Task: estimate the CHGNet 0.3.0 (machine-learned potential) result for Fe2AlB2 (Cmmm) (+0.8% biaxial strain in the (001) plane).
Answer: cell volume per atom 9.2 A^3/atom
When unstrained Fe2AlB2 (Cmmm) is measured, the volume is 9.28 Å³/atom (diffraction).

Task: estimate the optPBE-vdW result for NbV4Ni (F-43m).
Answer: average DOS within approximately ±0.2 eV of the Fermi level 1.450 states/eV per atom

Task: estimate the HSE result for Y2LuZn6Al6 (Fmmm).
Answer: theoretical band-gap energy 0.00 eV

Task: estimate the TPSS result for MgLaNi2Ga2 (P-3m1) (ε_biax = +1.6% in the (0001) plane).
Answer: average DOS within approximately ±0.2 eV of the Fermi level 0.630 states/eV per atom

Q: What does r²SCAN give for Tl2CdSiS4 (I-42m)?
A: The orientationally averaged effective hole mass (harmonic average) is 0.811 mₑ, the GH is 12.15 GPa, the Young's modulus (Voigt–Reuss–Hill average) is 32.51 GPa, the elastic tensor component C11 is 52.09 GPa and the elastic tensor component C12 is 19.37 GPa.

Q: What does rev-vdW-DF2 give for HfZrS3Se (Pm) (remark: doubtful)?
A: The average electron effective mass is 0.57 mₑ.

Q: What does LAK give for Hf3TaAl2C2 (P3m1)?
A: The average DOS within approximately ±0.4 eV of the Fermi level is 0.281 states/eV per atom.

Q: What does GGA-PBEsol give for Mg2PdO3 (Immm) (on the lattice of Mg2NiO3) (remark: doubtful: a missing or small moment may come from starting with too little spin, or none)?
A: The average DOS within approximately ±0.4 eV of the Fermi level is 0.454 states/eV per atom.

Q: What does mBEEF give for zinc-blende cadmium selenide (+2.4% biaxial strain parallel to (110), zero out-of-plane strain)?
A: The orientationally averaged effective hole mass (harmonic average) is 0.278 mₑ, the strain-induced change in total energy is 8.970 meV atom⁻¹ and the mean in-plane stress σ∥ (positive = tensile) is 2.361 GPa.
In the lab, unstrained CdSe (P63mc) shows a hole mass of 0.6 m_e (density-of-states).

Q: What does r2SCAN+rVV10 give for PdSnSe4 (P2_1/c)?
A: The transverse sound velocity vt of the polycrystalline aggregate is 1.422 km/s and the elastic-constant Debye temperature TD is 166.6 K.

Q: What does LDA give for face-centered cubic argon?
A: The median optical transition energy is 14.20 eV.

Q: What does r²SCAN give for Mg2Sb2O7 (C2/m)?
A: The transverse sound velocity vt of the polycrystalline aggregate is 3.007 km/s and the elastic-constant Debye temperature TD is 419.7 K.

Q: What does MACE-MPA-0 (machine-learned potential) give for LaPtAlO6 (P312)?
A: The formation enthalpy is -2.10 eV atom⁻¹.

Task: estimate the GGA-PBEsol result for neptunium tetrafluoride (NpF4) (I4_1/amd).
Answer: formation enthalpy -3.31 eV atom⁻¹

Q: What does r²SCAN give for Sc4ZrN5 (I4/m) (ε_biax = +1% in the (100) plane)?
A: The length of lattice vector c is 4.555 Å, the density is 4.856 g cm⁻³, the ⟨dNN⟩ is 2.242 Å, the min. N–1NN distance is 2.237 Å, the longest N bond length in the first coordination shell is 2.289 Å and the relative change in the (100) interplanar spacing is -0.472 %.

Q: What does HSE give for BeCdSeTe (P-4m2)?
A: The theoretical minimum direct band gap is 2.103 eV.

Q: What does PET-OMAD-S (machine-learned potential) give for In7As3Bi4 (R3m) (remark: without LO-TO splitting)?
A: The top zone-centre optical mode is 206 cm⁻¹.

Task: estimate the r²SCAN result for Y2CoPdC (P4/mmm) (ε_biax = +1% in the (001) plane).
Answer: average DOS within approximately ±0.2 eV of the Fermi level 0.447 states/eV per atom, strain-induced change in total energy 2.852 meV atom⁻¹ and mean in-plane stress σ∥ (positive = tensile) 2.624 GPa

Task: estimate the r²SCAN result for Hf4Fe4Au2Rh2AlIn3 (Fmm2).
Answer: average DOS within approximately ±0.4 eV of the Fermi level 0.735 states/eV per atom, spin polarization near the Fermi level -32.34 % and largest local spin magnetic moment μ_spin 2.084 μ_B

Task: estimate the r²SCAN result for Pb5Ge3O8 (I4mm).
Answer: cell volume per atom 17.8 A^3/atom

Task: estimate the GGA-PBEsol result for Lu3Co2Zn (P4/mmm).
Answer: transverse sound velocity vt of the polycrystalline aggregate 2.176 km/s and elastic-constant Debye temperature TD 276.3 K

Task: estimate the LDA result for rock-salt YTe (Fm-3m).
Answer: cell volume per atom 27.4 A^3/atom
When YTe (Fm-3m) is measured, the volume is 28.30 Å³/atom (diffraction).

Q: What does HSE give for baddeleyite-type titanium dioxide (+3% axial strain along [010] at fixed cross-section)?
A: The theoretical minimum direct band gap is 3.989 eV, the orientationally averaged effective hole mass (harmonic average) is 1.052 mₑ, the strain-induced change in total energy is 8.835 meV atom⁻¹ and the uniaxial stress (tension positive) is 9.795 GPa.
In experiments on unstrained TiO2 (anatase, I41/amd), the smallest direct gap is 3.5 eV and the hole mass is 0.8 m_e.

Task: estimate the HSE12s result for MnNbZn6 (P4/mmm) (remark: doubtful).
Answer: cell volume per atom 15.4 A^3/atom

Q: What does GGA-PBEsol give for FePt3Ni12 (P4/mmm) (under 6 GPa pressure)?
A: The theoretical band-gap energy is 0.00 eV.

Q: What does BLYP give for SnHg2STe2 (Imm2)?
A: The theoretical band-gap energy is 0.00 eV.

Q: What does BLYP+D3 give for Mg4CdHgS6 (P1) (using the Mg4CdHgSe6 cell parameters) (remark: doubtful)?
A: The orientationally averaged effective hole mass (harmonic average) is 0.653 mₑ.

Task: estimate the HSE result for Ba2Au2STeF2 (P4mm).
Answer: cell volume per atom 22.8 A^3/atom

Q: What does rVV10 give for germanium tetrabromide (GeBr4) (I-42m) (under 6 GPa pressure)?
A: The theoretical band-gap energy is 1.59 eV.

Q: What does SevenNet-l3i5 (machine-learned potential) give for VNiGe (P-6m2)?
A: The formation enthalpy is -0.27 eV atom⁻¹.

Q: What does PET-MAD-S 1.6 (machine-learned potential) give for SrAuAs (P-6m2) (under 1.5 GPa pressure)?
A: The cell volume per atom is 24.2 A^3/atom.

Q: What does r²SCAN give for CdYCu4 (F-43m)?
A: The lowest zone-center optical phonon frequency (negative if imaginary) is 111.8 cm⁻¹.